Simulation summary

With AM05, we obtain for Ge5S2Se3 (space group I4/mmm) a volume of 21 Å³ per atom.
With r²SCAN, we obtain for In3AlSb2As2 (space group R3m) ((0001)-plane biaxial strain: +2.4%, cell clamped out of plane) (remark: without LO-TO splitting) a highest zone-center phonon of 337 cm⁻¹.
With HISS, we obtain for Ti4NbWAl6 (space group C2/m) a theoretical band gap of 0.0 eV.
With PET-OMAD-S (machine-learned potential), we obtain for BaLaAg2Zn2 (space group P-3m1) an elastic constant C44 of 10.59 GPa, a Poisson's ratio (Hill average) of 0.354, a longitudinal speed of sound in a polycrystal of 3.018 km/s, a transverse speed of sound in a polycrystal of 1.433 km/s and an elastic Debye temperature of 163.7 K.
Calculations on AgBSe2 (space group C2/m) with HISS yield a theoretical band gap of 0.0 eV.
Calculations on Fr2MnI2Cl4 (space group I4/mmm) ((001)-plane biaxial strain: +1%) with r²SCAN yield a lowest optical phonon at the zone centre (negative if imaginary) of 31.81 cm⁻¹.
In the lab, AuCu3 (Pm-3m) shows a formation enthalpy of -29 kJ/mol, or -0.074 eV/atom (320 K). Calculations on AuCu3 (space group Pmmm) with SCAN (remark: doubtful: it includes the strain energy of another functional's geometry) yield a formation energy of 0.0 eV per atom.
With DFT-LDA, we obtain for SnSe2O6 (space group P21/c) ((100)-plane biaxial strain: +2.4%) a volume of 15 Å³ per atom.
With GGA-PBEsol, we obtain for CuRh2Pt (space group I-4m2) a lowest optical phonon at the zone centre (negative if imaginary) of 159.4 cm⁻¹, a resistivity from phonons at 300 K (in the basal plane) of 6.470 μΩ cm, a resistivity from phonons at 300 K (along c) of 18.74 μΩ cm, an electron-phonon coupling constant λ of 0.168 and an electrons' mean free path at 300 K of 13.82 nm.
With GGA-PBEsol, we obtain for Cu2CdSiO4 (space group C2/m) an elastic Debye temperature of 427.9 K.
Calculations on WCo2B4 (space group Immm) with HSE (remark: without LO-TO splitting) yield a highest zone-center phonon of 845 cm⁻¹.
With PET-MAD-S 1.6 (machine-learned potential), we obtain for Ca2AgIn (space group P4/mmm) a lowest optical phonon at the zone centre (negative if imaginary) of 76.74 cm⁻¹.
With GGA-PBEsol, we obtain for MoCuZn (space group P4mm) a theoretical band gap of 0.0 eV.
Calculations on LaCuAuGe2 (space group I-4m2) with GGA-PBEsol yield a bulk modulus of 106 GPa.
With r²SCAN, we obtain for Ca4Zn3HgAs4 (space group P1) a lattice constant a of 5.492 Å, a lattice constant b of 7.879 Å, a lattice constant c of 7.888 Å, a density of 5.054 g/cm³ and a mean distance to the nearest neighbour of 2.687 Å.
With GGA-PBEsol, we obtain for La2Ag3Zn (space group Cm) a density of states within about 0.2 eV of the Fermi level of 0.797 states/eV per atom, a shear modulus (Hill average) of 20.89 GPa, a Young's modulus (Hill average) of 56.89 GPa, a Drude plasma energy (mean over directions) of 3.637 eV, a resistivity times mean free path, ρλ (mean over directions) of 15.61 10⁻¹⁶ Ω m² and a Poisson's ratio (Hill average) of 0.362.